Calculated properties

| Formula | Symmetry | System | Theory | Result | experimental value |
|---|---|---|---|---|---|
| Rb2PtSi2 | P-3m1 | - | PBEsol | atomic volume 39.7 A^3/atom | - |
| tetragonal SrLa | P4/mmm, no. 123 | - | PBEsol | electronic density of states near the Fermi level (within about 0.4 eV) 1.746 states/eV per atom; shear modulus (VRH average) 8.95 GPa; Hill Young's modulus E_H 23.40 GPa; ω_max(Γ) of the simulation cell 126.7 cm⁻¹; ν (Hill average) 0.307; v_L (polycrystal) 2.658 km/s | - |
| tetragonal LaB2C2 | P4/mbm, no. 127 | - | PBEsol | formation energy per atom -0.48 eV atom⁻¹ | - |
| cubic CoSe2 | - | - | PBEsol | unit cell dimension a 5.732 Å; crystallographic density D_x 7.649 g cm⁻³; average nearest-neighbour interatomic distance 2.370 Å | a = 5.859 Å, density = 7.09 g/cm³ (trogtalite, pyrite type, cubic) |
| B2 PdCu | - | - | PBE | atomic volume 13.7 A^3/atom | volume = 13.34 Å³/atom (diffraction) |
| rock-salt LiBr | Fm-3m | - | PBEsol | shear modulus (VRH average) 19.07 GPa; Hill Young's modulus E_H 46.92 GPa; c11 52.82 GPa; c12 17.00 GPa; c44 19.89 GPa; ω_max(Γ) of the simulation cell 204.8 cm⁻¹ | shear modulus = 14.7 GPa (rock salt, 300 K, Hill average of single-crystal elastic constants, ultrasonic pulse), Young's modulus = 37.67 GPa (NaCl structure, polycrystal, 298 K, Voigt-Reuss-Hill average of single-crystal constants, from single-crystal elastic constants), C11 = 39.2 GPa (NaCl type, single crystal, 300 K, adiabatic), C12 = 18.8 GPa (single crystal, 298 K), C44 = 19.1 GPa (single crystal, 298 K) |
| cubic BAs | F-43m, no. 216 | +3.6% strain along the [111] axis, no transverse cell relaxation | PBEsol | E(ε) − E(0) 17.42 meV/atom; σ (uniaxial, tension positive) 11.05 GPa | - |
| trigonal Ta2VMoC2 | P3m1, no. 156 | - | r2SCAN | c33 484.5 GPa; c44 105.9 GPa; ν (Hill average) 0.281; v_L (polycrystal) 6.171 km/s; S-wave velocity of the polycrystalline material 3.407 km/s; Debye characteristic temperature from elastic data 484.0 K | - |
| hexagonal diamond Si | - | shear strain of +0.75% between the [1-100] and [11-20] directions | HSE06@PBE | calculated electronic band gap 0.88 eV | unstrained Si (4-layer polytype, P63/mmc): band gap = 1.2 eV (optical transmission) |
| cubic YPd2In | Fm-3m, no. 225 | - | PBEsol | electronic density of states near the Fermi level (within about 0.2 eV) 0.500 states/eV per atom; mean carrier speed at the Fermi energy 6.639 10⁵ m/s; shear modulus (VRH average) 34.41 GPa; Hill Young's modulus E_H 94.15 GPa; c11 150.6 GPa; c12 103.2 GPa | - |
| zinc-blende BP | - | +2.4% strain along the [001] axis, no transverse cell relaxation | PBEsol | calculated lowest direct bandgap 3.225 eV | BP (F-43m): smallest direct gap = 4.25 eV (film, photo- and electroreflectance) |
| B2AsSb | P-4m2 | - | HSE03 | calculated electronic band gap 1.27 eV | - |
| 2H-SiC | - | pressure: 20 GPa | PBE0 | calculated electronic band gap 3.86 eV | SiC (P63mc) at ambient pressure: band gap = 3.33 eV (optical) |
| ceria (CeO2) | - | ε_biax = -2% in the (001) plane | LAK | calculated lowest direct bandgap 2.321 eV | unstrained CeO2 (cubic fluorite, Fm-3m): smallest direct gap = 3.27 eV (powder, UV-vis absorption) |
| β-HGaO2 | - | - | PBEsol | crystallographic density D_x 5.444 g cm⁻³; average nearest-neighbour interatomic distance 1.380 Å; unit cell dimension a 2.970 Å; unit-cell parameter b 4.304 Å; unit-cell parameter c 4.903 Å; average nearest-neighbor distance at the 6-coordinate Ga site 2.004 Å | HGaO2 (phase not stated): density = 5.23 g/cm³ (orthorhombic) |
| ScAlN2 | P4/mmm | -1% uniaxial strain along [110] | GW (G0W0@PBEsol) | calculated electronic band gap 1.79 eV | - |
| tetragonal ordered Sn0.5Ge0.25Si0.25 | P-4m2, no. 115 | - | LDA | calculated electronic band gap 0.19 eV | - |
| B19 WIr | Pmma, no. 51 | ε_biax = -0.75% in the (001) plane | PBEsol | electrical resistivity at 300 K 10.0 uOhm cm | - |
| rock-salt LaTe | - | - | PBEsol | unit cell dimension a 6.390 Å; crystallographic density D_x 6.785 g cm⁻³; average nearest-neighbour interatomic distance 3.195 Å; mean nearest-neighbour (NN) distance of tellurium for a coordination number of 6 3.195 Å | a = 6.422 Å (diffraction), density = 6.68 g/cm³ (cubic, theoretical density) |
| smithsonite (ZnCO3) | R-3c, no. 167 | - | PBEsol | harmonic mean of the directional hole effective masses 1.658 m0 | - |
| PtS | P42/mmc | -0.5% uniaxial strain along [001] | PBEsol | S-wave velocity of the polycrystalline material 1.798 km/s; Debye characteristic temperature from elastic data 230.0 K | - |
| defect chalcopyrite CdGa2S4 | I-4 | - | PET-MAD-S 1.6+D3(BJ) (machine-learned potential) | average lattice thermal conductivity at room temperature 7.264 W m-1 K-1; lattice thermal conductivity perpendicular to the c axis at room temperature 7.245 W m-1 K-1; c-axis κ_lat at room temperature 7.304 W m-1 K-1; isotopically pure lattice thermal conductivity κ_pure at room temperature, averaged over x, y and z 7.458 W m-1 K-1 | - |
| L11 PtCu | R-3m, no. 166 | pressure: 3 GPa | PBEsol | atomic volume 13.2 A^3/atom | - |
| cubic Mg2Si | - | - | GW (G0W0@LDA) | calculated lowest direct bandgap 2.314 eV | smallest direct gap = 2.17 eV |
| tetragonal ordered Sc0.5In0.5N | P4/mmm, no. 123 | ε_biax = -3% in the (001) plane | HSE06 | calculated lowest direct bandgap 2.179 eV | - |
| cubic CdSe | F-43m, no. 216 | - | GW (G0W0@PBE) | calculated electronic band gap 1.27 eV | band gap = 1.67 eV (zincblende) |
| Ti2AlC MAX phase | P63/mmc | -2% biaxial strain in the (0001) plane | r2SCAN | atomic volume 13.4 A^3/atom | - |
| BeZn3Se4 | P-43m | - | LDA | B_0 74 GPa | - |
| K4TeSe | P4/mmm | - | PET-OMAD-S (machine-learned potential) | atomic volume 40.3 A^3/atom | - |
| Ta2Si | I4/mcm | +3% biaxial strain in the (110) plane | PBEsol | electrical resistivity at 300 K 47.0 uOhm cm | unstrained Ta2Si (C16, I4/mcm): resistivity = 124 μΩ cm |
| blue gold (AuIn2) | - | pressure: 2 GPa | WC+SOC | electronic density of states near the Fermi level (within about 0.2 eV) 0.341 states/eV per atom; mean carrier speed at the Fermi energy 11.10 10⁵ m/s | - |
| trigonal Ag2CuAl | P3m1, no. 156 | - | revPBE | electronic density of states near the Fermi level (within about 0.2 eV) 0.271 states/eV per atom; mean carrier speed at the Fermi energy 8.846 10⁵ m/s | - |